HSE06 predicts that GaAlHf6N (P3m1, No. 156) has a volume of 18.5 Å³/atom.
r2SCAN gives trigonal dilithium hexafluorozirconate a volume of 10.9 Å³/atom. When it is measured, the volume is 11.09 Å³/atom (diffraction).